Computed values

WC predicts that YZnNiGe2 [No. 119] (remark: doubtful: it includes the strain energy of another functional's geometry) has a formation energy of -0.58 eV/atom.

r2SCAN predicts that AlB2-type HfB2 [P6/mmm] (+2% uniaxial strain along [1-100]) (remark: without LO-TO splitting) has a highest zone-center phonon frequency of 805 cm-1.

LDA+SOC gives CeNI [P4/nmm] a volume of 23.0 Å³/atom.

PBEsol gives TiSnO4 [No. 109] a volume of 11.3 Å³/atom.

rVV10 predicts that SnPdTe3S [Cm] has a lowest optical phonon at the zone centre (negative if imaginary) of 33.23 cm⁻¹.

PBEsol predicts that C40 TaGe2 has a volume of 15.8 Å³/atom. Measurements on it find a volume of 15.79 Å³/atom (diffraction).

HISS gives In4Al2AsSb5 [No. 156] ((0001) in-plane biaxial strain of +1%) a volume of 31.9 Å³/atom.

HISS predicts that ordered Sn0.5Ge1.5C [No. 156] (under an applied pressure of 5 GPa) has a density of states within about 0.2 eV of the Fermi level of 0.078 states/eV per atom.

PBEsol gives VTi3Si2Ge2 [No. 6] a phonon-limited resistivity at 300 K of 41.7 μΩ cm.

HSE06 predicts that AuSn2 [No. 58] ((010) in-plane biaxial strain of +3%) has a density of states within about 0.2 eV of the Fermi level of 0.321 states/eV per atom, an energy relative to the unstrained cell of 14.66 meV/atom and a mean in-plane stress, positive in tension of 2.742 GPa.

r2SCAN predicts that YBO3 [No. 62] has a theoretical smallest direct gap of 4.862 eV.

r2SCAN gives CoPdAg2In [P3m1] (+0.8% biaxial strain in the (0001) plane) a volume of 18.4 Å³/atom.